Q: What does GW (G₀W₀@r2SCAN) give for monoclinic Cu2Ga2SeTe3 (C2, monoclinic)?
A: The theoretical band-gap energy is 1.35 eV.

Task: estimate the GW (G₀W₀@r2SCAN) result for orthorhombic O5Sc2Ti (Cmc21, orthorhombic).
Answer: theoretical band-gap energy 5.30 eV

Q: What does GW (G₀W₀@r2SCAN) give for CeHf3O8 (P-1)?
A: The theoretical band-gap energy is 4.11 eV.

Q: What does DFT-HSE06 give for monoclinic CoO8P2Pb (C2/m, monoclinic)?
A: The theoretical band-gap energy is 1.90 eV.

When CuPS3 (P42/mnm) is measured, the band gap is 2.2 eV (298 K, UV-vis diffuse reflectance).
Q: What does GW (G₀W₀@r2SCAN) give for tetragonal CuPS3 (P42/mnm, tetragonal)?
A: The theoretical band-gap energy is 2.38 eV.

Task: estimate the GW (G₀W₀@HSE06) result for monoclinic CdCu2SSnTe3 (Cm, monoclinic).
Answer: theoretical band-gap energy 0.93 eV

Task: estimate the GW (G₀W₀@r2SCAN) result for AuPS4 (P-1).
Answer: theoretical band-gap energy 2.30 eV

Task: estimate the GW (G₀W₀@r2SCAN) result for tetragonal Ag2CuPSe4 (I-4, tetragonal).
Answer: theoretical band-gap energy 1.26 eV

Task: estimate the DFT-HSE06 result for rhombohedral BiCaF6 (R-3, rhombohedral).
Answer: theoretical band-gap energy 1.54 eV

Task: estimate the DFT-HSE06 result for trigonal AgBr6CrK (P312, trigonal).
Answer: theoretical band-gap energy 0.23 eV

Q: What does DFT-HSE06 give for AgCuF3 (P4/mbm)?
A: The theoretical band-gap energy is 2.77 eV.

Task: estimate the DFT-HSE06 result for Cs2CrPu2S6 (C2/m).
Answer: theoretical band-gap energy 1.18 eV

Measurements on Ag2S (P21/c) find a band gap of 1.0 eV (diffuse reflectance spectroscopy).
Task: estimate the GW (G₀W₀@r2SCAN) result for orthorhombic silver(I) sulfide (Cmcm, orthorhombic).
Answer: theoretical band-gap energy 2.23 eV

As measured, PbCuAsS3 (Pmn21) has a band gap of 1.33 eV (295 K).
Task: estimate the G₀W₀@HSE06 result for PbCuAsS3 (Pmn21) (on the r2SCAN structure).
Answer: theoretical band-gap energy 1.98 eV

In the lab, AgGaSSe (alloy, I-42d) shows a band gap of 2.33 eV (nanostructure, UV-vis absorption edge extrapolation).
Q: What does GW (G₀W₀@r2SCAN) give for orthorhombic AgGaSSe (I212121, orthorhombic)?
A: The theoretical band-gap energy is 2.14 eV.

Task: estimate the GW (G₀W₀@r2SCAN) result for monoclinic La2O4 (C2/m, monoclinic).
Answer: theoretical band-gap energy 5.77 eV

Q: What does DFT-HSE06 give for rhombohedral Cr4MgO8 (R-3m, rhombohedral)?
A: The theoretical band-gap energy is 0.51 eV.

When AgI (P63mc) is measured, the band gap is 2.8 eV (wurtzite, 300 K).
Q: What does G₀W₀@HSE06 give for β-AgI (P63mc) (on the r2SCAN+rVV10 structure)?
A: The theoretical band-gap energy is 3.41 eV.

Experimentally, ThOTe (P4/nmm) has an optical gap of 1.45 eV (at an unstated temperature, by optical absorption, on a single crystal).
Task: estimate the G₀W₀@HSE06 result for tetragonal thorium oxide telluride (P4/nmm, tetragonal) (using the r²SCAN-relaxed structure) (remark: it relaxed far from the starting structure).
Answer: theoretical band-gap energy 1.96 eV

Task: estimate the DFT-HSE06 result for a random alloy of Mg0.877Sn0.123O (Fm-3m) (remark: The cell didn't keep the structure that is given, since its atoms moved up to 1.1 Å from their sites and it was strained by 7%, so its values are those of a distorted form).
Answer: theoretical band-gap energy 2.35 eV

Q: What does DFT-r2SCAN give for triclinic Ag2GeNiS4 (P1, triclinic)?
A: The theoretical band-gap energy is 0.47 eV.

Task: estimate the GW (G₀W₀@r2SCAN) result for Ag2HgSiSe4 (I-42m).
Answer: theoretical band-gap energy 0.99 eV

Task: estimate the DFT-HSE06 result for Co2MnO6 (C2/m).
Answer: theoretical band-gap energy 2.30 eV

Q: What does GW (G₀W₀@r2SCAN) give for CuCd2GaSe4 (I-42m)?
A: The theoretical band-gap energy is 1.35 eV.

Task: estimate the DFT-HSE06 result for Ca8N5 (F-43m).
Answer: theoretical band-gap energy 0.81 eV

Q: What does DFT-HSE06 give for trigonal Ac3Ga5InO14 (P321, trigonal)?
A: The theoretical band-gap energy is 0.18 eV.

In experiments on PdP2 (C2/c), the band gap is 0.65 eV.
Q: What does GW (G₀W₀@r2SCAN) give for PdP2 (C2/c)?
A: The theoretical band-gap energy is 0.81 eV.

Task: estimate the r2SCAN+U result for triclinic BiCuIrO5 (P-1, triclinic).
Answer: theoretical band-gap energy 0.00 eV

Q: What does DFT-HSE06 give for monoclinic Na2PaS6Ti2 (C2/m, monoclinic)?
A: The theoretical band-gap energy is 0.78 eV.

Q: What does GW (G₀W₀@r2SCAN) give for monoclinic CdCu2S2Se2Si (C2, monoclinic)?
A: The theoretical band-gap energy is 1.90 eV.

Task: estimate the DFT-HSE06 result for monoclinic Br5CuKV (C2/c, monoclinic).
Answer: theoretical band-gap energy 1.49 eV

Q: What does DFT-HSE06 give for tetragonal BO5Sr3 (I4/mcm, tetragonal)?
A: The theoretical band-gap energy is 0.40 eV.